Calculated properties

Crystal & Space group & Case & Functional & Remark & Volume [Å³/atom] & expt. \\
\hline
Ba2NF & R-3m, no. 166 & +0.8% (0001) biaxial strain & vdW-DF2 & - & 24.7 & - \\
TaTi2C3 & P-6m2 & - & DFT-PBEsol & - & 10.8 & - \\
Ta2WCu & Fm-3m & - & DFT-HSE06 & - & 16.2 & - \\
ZrTi3Ag4In4 & P-43m, no. 215 & - & DFT-r2SCAN & - & 21.3 & - \\
Ni5SiAs & P4/mmm & - & DFT-HSE06 & - & 11.5 & - \\
AgCu2Al & I4/mmm, no. 139 & - & DFT (LDA) & - & 13.0 & - \\
Ga2B2As3Sb & R3m, no. 160 & - & MACE-MPA-0 (machine-learned potential) & - & 19.9 & - \\
GdCu4In & F-43m, no. 216 & - & DFT-r2SCAN & - & 15.6 & - \\
Mn2CoIn & F-43m, no. 216 & -1.5% (111) biaxial strain & optPBE-vdW & not the ground state & 14.5 & - \\
Ta2Zr2GeSi & P4mm, no. 99 & - & mBEEF & - & 17.5 & - \\
HfZrTi2Ta4Ge4 & Amm2 & - & GAM & - & 17.8 & - \\
Ru2Al2Ge & P-3m1, no. 164 & - & MACE-MPA-0 (machine-learned potential) & - & 15.8 & - \\
La2ScInN & P4/mmm, no. 123 & - & PET-OMat-S (machine-learned potential) & - & 24.3 & - \\
6H-SiC & P63mc & -0.5% biaxial strain in the (10-10) plane & PET-MAD-S 1.6 (machine-learned potential) & - & 10.3 & unstrained SiC (6-layer polytype, P63mc): volume 10.36 Å³/atom (diffraction) \\
orthorhombic LaTaO4 & - & - & DFT-HSE06 & - & 13.7 & volume 13.61 Å³/atom (diffraction) \\
ZnHgSe2 & P3m1, no. 156 & - & DFT-PBEsol & - & 25.6 & - \\
CaF2-type NiSi2 & - & -2.25% (110) biaxial strain & GFN1-xTB (tight binding) & - & 14.9 & unstrained NiSi2 (Fm-3m): volume 13.17 Å³/atom (diffraction) \\
Mg2ZnO3 & I4/mmm, no. 139 & uniaxial strain ε = +0.8% along [001] & DFT-r2SCAN & - & 9.5 & - \\
RbBr2 & C2/m, no. 12 & - & PET-MAD-S 1.6 (machine-learned potential) & - & 40.3 & - \\
CaIrSn & P4/nmm & at 6 GPa & rev-vdW-DF2 & - & 21.8 & - \\
Al4Sb3As & R-3m, no. 166 & under an applied pressure of 6 GPa & vdW-DF3-opt2 & - & 20.7 & - \\
TlScF6 & R-3, no. 148 & - & WC & - & 16.3 & - \\
Au2SiTe3 & Cmc21, no. 36 & - & HSE06+D3(BJ) & - & 27.8 & - \\
WRuPtNi & I-4m2 & - & DFT-HSE06 & - & 13.6 & - \\
CaRh2GaSi & I4mm, no. 107 & - & rMS-RPBEl & - & 17.6 & - \\
Zr2Nb2SnGe & Cmcm, no. 63 & - & DFT-PBEsol & - & 19.4 & - \\
3R-TaSe2 & - & - & rVV10 & - & 22.9 & TaSe2 (P63/mmc): volume 21.75 Å³/atom (diffraction) \\
ZrAuAl & P63/mmc, no. 194 & - & BEEF-vdW & - & 18.7 & - \\
Li2TlBiBr6 & R-3 & - & PET-OMat-S (machine-learned potential) & - & 34.8 & - \\
Mg2SiSe4 & Fd-3m & - & SevenNet-0 (machine-learned potential) & - & 22.9 & - \\
Ba4Se3Te & I4/mmm, no. 139 & - & PET-MAD-S 1.6+D3(BJ) (machine-learned potential) & - & 37.6 & - \\
CaTi2Cu3 & P4/mmm, no. 123 & - & SevenNet-0 (machine-learned potential) & - & 16.7 & - \\